crystal & symmetry & case & method & volume [Å³/atom] & experiment \\
\hline
FePt2Ni & P4/mmm, #123 & +0.5% biaxial strain in the (001) plane & HSE03 & 13.9 & - \\
CuNbO3 & C2/m & +3% biaxial strain in the (100) plane & hybrid DFT (HSE06) & 14.6 & unstrained CuNbO3 (C2/m): volume = 13.54 Å³/atom (diffraction) \\